Formula & Symmetry & System & Theory & Remark & Bulk elastic modulus [GPa] & lab value \\
\hline
α-sodium manganese(III) oxide & - & - & PBE & not the ground state & 82 & - \\
CoTa & Pm$\bar{3}$m, No. 221 & - & r2SCAN & not the ground state & 220 & - \\
ordered Ag$_2$Sb$_{0.25}$As$_{0.75}$ & Amm2, No. 38 & - & MACE-MPA-0 (machine-learned potential) & - & 73 & - \\
AgAsSr & P6$_3$/mmc, No. 194 & - & PBE+D3(BJ) & - & 54 & - \\
As$_2$Cl$_2$TaW & P$\bar{6}$m2, No. 187 & - & PBE+D3(BJ) & - & 59 & - \\
AsGa$_2$In$_3$N$_6$ & P3m1, No. 156 & - & GFN1-xTB (tight binding) & - & 84 & - \\
BiSbTl$_2$ & P4/mmm, No. 123 & - & LDA & - & 49 & - \\
CuZn & Pm$\bar{3}$m, No. 221 & on the lattice of AuZn & PBE & - & 29 & unstrained CuZn (phase not stated): bulk modulus 116.2 GPa (293 K, cubic, from single-crystal elastic constants) \\
rock-salt ZrN & Fm-3m & - & PET-MAD-S 1.6 (machine-learned potential) & - & 209 & bulk modulus 216 GPa (single crystal, from measured single-crystal elastic constants) \\
NbC (columbium carbide) & P$\bar{6}$m2, No. 187 & - & PBEsol & - & 287 & NbC (Fm-3m): bulk modulus 307 GPa (initial value from lattice parameter compression, shock-based marker pressure scale, high-pressure X-ray diffraction) \\
NaCl-type stannous sulfide & - & - & CHGNet 0.3.0 (machine-learned potential) & - & 40 & SnS (gamma): bulk modulus 86 GPa \\
Y2Pt8GaAl & Cmmm & - & PET-OMat-S (machine-learned potential) & - & 161 & - \\
rutile GeO2 & P42/mnm & - & LDA & - & 252 & bulk modulus 258.85 GPa (rutile, 293 K, adiabatic, Hill average of single-crystal constants, ultrasonic pulse) \\
ordered CsIn$_{0.5}$Ga$_{0.5}$Se$_2$ & I$\bar{4}$2m, No. 121 & - & PBEsol & - & 22 & - \\
In$_5$N$_6$Sc & P31m, No. 157 & - & PBEsol & - & 138 & - \\
Ru$_5$Ti$_3$ & Im$\bar{3}$m, No. 229 & - & SevenNet-l3i5 (machine-learned potential) & - & 250 & - \\
AlInO$_7$Zn$_4$ & P6$_3$/mmc, No. 194 & - & SevenNet-0 (machine-learned potential) & - & 148 & - \\
C$_4$ErTi & Pmmm, No. 47 & - & PET-OMat-S (machine-learned potential) & - & 183 & - \\
WPb2 & P6422 & - & r2SCAN & - & 104 & - \\
β-moly disilicide & P6$_2$22, No. 180 & - & PET-OMAD-S (machine-learned potential) & - & 202 & MoSi2 (tetragonal, I4/mmm): bulk modulus 191.8 GPa (sample density 5.991 g/cm3, about 96% dense) \\
cubic RbPbBr3 & Pm-3m & on the lattice of CsPbBr3 & PBEsol & - & 21 & - \\
NiRu$_5$Ta$_2$Ti$_2$ & P4mm, No. 99 & - & PET-OMat-S (machine-learned potential) & - & 217 & - \\
r-BN & R3m & - & LDA & - & 152 & bulk modulus 33.4 GPa (rhombohedral, energy-dispersive XRD) \\
CoNiPt$_2$ & I$\bar{4}$m2, No. 119 & - & PET-OMat-S (machine-learned potential) & - & 186 & - \\
ordered Ga$_{1.5}$Al$_{0.5}$PBi & Amm2, No. 38 & - & PBE & - & 51 & - \\
IrRu3O8 & Cmmm & - & GFN1-xTB (tight binding) & - & 172 & - \\
rock-salt InN & Fm-3m & - & LDA & - & 185 & bulk modulus 170 GPa \\
CaO$_6$SnTi$_2$ & Pmm2, No. 25 & - & MACE-MPA-0 (machine-learned potential) & - & 74 & - \\
Ni (nickel) & Fm$\bar{3}$m, No. 225 & - & PBE & - & 195 & bulk modulus 190 GPa (fcc) \\
B$_2$CoMn & Amm2, No. 38 & - & PET-OMat-S (machine-learned potential) & - & 246 & - \\
NbP (niobium monophosphide) & P$\bar{6}$m2, No. 187 & on the lattice of WP & PET-OMAD-S (machine-learned potential) & - & 262 & unstrained NbP (I41md): bulk modulus 207 GPa (synchrotron XRD in a diamond anvil cell) \\
Mg2CdZnO4 & P4mm & - & PBEsol & - & 156 & - \\